First-principles data

When Cl4CuFe (P-42c) is calculated with r²SCAN, the volume is 24.7 A^3/atom.
We ran r²SCAN on Ce2N2Se (P-3m1) and found that its volume is 18.7 A^3/atom.
When La2Mn2FeGe5 (P4mm) is calculated with r²SCAN, the volume is 19.9 A^3/atom.
We ran r²SCAN on SiTaV (I4/mmm) and found that its volume is 14.6 A^3/atom.
When Ba2BrP (R-3m) is calculated with r²SCAN, the volume is 37.7 A^3/atom.
When C4GaV4W (P-6m2) (spin-unpolarized) is calculated with r²SCAN, the volume is 10.4 A^3/atom.
We ran r²SCAN+rVV10 on In3KPd2 (R-3m) and found that its volume is 26.3 A^3/atom.
We ran r²SCAN on Br6Cl14Cs10Cu9 (Immm) and found that its volume is 31.9 A^3/atom.
We ran r²SCAN+U on beta-cobalt pyroarsenate and found that its volume is 11.9 A^3/atom. Measurements on Co2As2O7 (P-1) find a volume of 11.81 Å³/atom (295 K, diffraction).
When O6PaRb2W (I4/mmm) is calculated with r²SCAN+U, the volume is 14.8 A^3/atom.
We ran vdW-DF3-opt2 on Bi2AuS2Cl3 (C2/m) and found that its volume is 24.1 A^3/atom.
When BST50 (P4mm) is calculated with r²SCAN, the volume is 12.4 A^3/atom.
We ran r²SCAN on MgPt2Ga (I4/mmm) and found that its volume is 14.9 A^3/atom.
We ran r²SCAN+rVV10 on CaMgFe4P4 (P4/mmm) and found that its volume is 13.3 A^3/atom.
When clinopyroxene manganese metagermanate is calculated with r²SCAN+U, the volume is 11.9 A^3/atom. Measurements on MnGeO3 (Pbca) find a volume of 12.07 Å³/atom (diffraction).
When CrW (Pm-3m) is calculated with PBE, the volume is 13.9 A^3/atom.